DFT results

Ga2In4Se5S in P3m1, +2.4% uniaxial deformation along [1-100]
functional: r2SCAN+D3(BJ)
volume per atom: 28 Å^3/atom

MgHgTe2 in Fdd2
functional: DFT (r2SCAN)
volume per atom: 35 Å^3/atom

Hg2Cd5Te7 in R3m
functional: DFT (r2SCAN)
volume per atom: 35 Å^3/atom

Pt4NiCu5 in C2/m
functional: DFT (PBEsol)
volume per atom: 13 Å^3/atom

silver oxide in P42/mnm
functional: DFT (PBEsol)
volume per atom: 15 Å^3/atom
measured: Ag2O (Pn-3m): volume = 17.50 Å³/atom (diffraction)

SnFe3 in P63/mmc
functional: DFT (PBEsol)
volume per atom: 13 Å^3/atom
measured: volume = 13.98 Å³/atom (diffraction)

Ga3AlPBi3 in Pmm2
functional: DFT (LDA)
volume per atom: 28 Å^3/atom

LiSc2BiO6 in R3, R3 order with 12% unlike pairs
functional: DFT (r2SCAN)
volume per atom: 12 Å^3/atom

TaPt2S3Se3 in Cm, +2.4% biaxial strain in the (100) plane
functional: r2SCAN+D3(BJ)
volume per atom: 21 Å^3/atom

sulfur in P-1, at a pressure of 1 GPa
functional: rev-vdW-DF2
volume per atom: 24 Å^3/atom
measured: S (Fddd) at ambient pressure: volume = 25.76 Å³/atom (298 K, diffraction)

Yb4Sb2O in I4/mmm
functional: DFT (PBEsol)
volume per atom: 24 Å^3/atom

In3K2 in I4/mmm
functional: PET-OMat-S (machine-learned potential)
volume per atom: 38 Å^3/atom

Ti5Cu6W in Cmmm
functional: hybrid DFT (HSE06)
volume per atom: 14 Å^3/atom

SnGeTe3 in P-31m, -3% isotropic strain within the (0001) plane
functional: optB88-vdW
volume per atom: 32 Å^3/atom

Ir2Sb3N in P21
functional: SG4
volume per atom: 20 Å^3/atom

Al4NP2Sb in Ima2
functional: PET-OMAD-S (machine-learned potential)
volume per atom: 19 Å^3/atom

FeNi5 in P-62m
functional: PET-OMat-S (machine-learned potential)
volume per atom: 11 Å^3/atom

chalcopyrite cadmium tin arsenide in I-42d
functional: DFT (r2SCAN)
volume per atom: 28 Å^3/atom

Ni2Y7TeSe in Imm2, +0.5% uniaxial deformation along [001]
functional: MACE-MPA-0 (machine-learned potential)
volume per atom: 26 Å^3/atom

PtFeSi in P63/mmc
functional: rev-vdW-DF2
volume per atom: 13 Å^3/atom

Bi6S2Te7 in C2/m, -4.5% biaxial strain in the (100) plane
functional: rev-vdW-DF2
volume per atom: 34 Å^3/atom

Cu4As6N12O in I-43m
functional: MACE-MPA-0 (machine-learned potential)
volume per atom: 13 Å^3/atom

orthorhombic antimony trisulfide, -0.75% isotropic strain within the (100) plane
functional: rev-vdW-DF2
volume per atom: 24 Å^3/atom
measured: unstrained Sb2S3 (Pnma): volume = 24.36 Å³/atom (diffraction)

ScCr2B6 in P6/mmm
functional: r2SCAN+rVV10
volume per atom: 8 Å^3/atom